Calculated properties

compound; symmetry; case; theory; remark; result; expt.
Ba3ScS4Cl; I4/mcm, No. 140; -; DFT (PBE); -; cell volume per atom 28.7 Å^3/atom; -
Rh2Pd2PtIn6; P4/mmm, No. 123; -; DFT (PBE); -; "modulus of rigidity (G) 29.2 GPa; Young's modulus 81 GPa"; -
PaTaN3; Cmcm, No. 63; wavelength: 633, thickness: 10; r2SCAN, for the best-conducting or the mean polarisation; above a zero of ε1 at 1.13 eV that is too damped to count; lowest plasmon energy for the electric field along the most conductive direction or averaged over directions 16.57 eV; -
Li3FeH5; Imm2, No. 44; -; DFT (r2SCAN); -; net spin moment 0.00 μB per atom; -
CsCu2IBr2; P2_1/m, No. 11; -; r2SCAN+rVV10; -; ΔE_f -0.88 eV/atom; -
LiPO3; C2/c, No. 15; -; DFT (r2SCAN); -; cell volume per atom 10.4 Å^3/atom; LiPO3 (P21/c): volume = 11.91 Å³/atom (diffraction)
He2FeZrF6; I4/mmm, No. 139; -; PBEsol+U+V (U and V by linear response); -; largest atomic magnetic moment from PBEsol+U+V 3.45 μ_B; -
Zr3Ga2; P4/mbm, No. 127; -; DFT (PBE); -; "ρ_calc 6.84 g/cm3; energy relative to competing phases -10 meV atom⁻¹; energy of cohesion 5.32 eV/atom; total density of states (TDOS) at E_F 1.05 per eV per atom"; -
Na2AgI4; Cm, No. 8; -; DFT (r2SCAN); -; "ρ_calc 4.30 g/cm3; energy relative to competing phases 21 meV atom⁻¹; energy of cohesion 2.35 eV/atom"; -
FeCoBe4; F-43m, No. 216; -; DFT (r2SCAN); -; "ρ_calc 4.86 g/cm3; energy relative to competing phases 2 meV atom⁻¹; energy of cohesion 4.32 eV/atom; total density of states (TDOS) at E_F 0.35 per eV per atom"; -
chalcopyrite CdSiP2; -; -; HSEsol; -; calculated energy gap 1.90 eV; band gap = 2.2 eV
Tl3GaCl6; P21/c; -; DFT (PBE); -; ΔE_f -1.09 eV/atom; -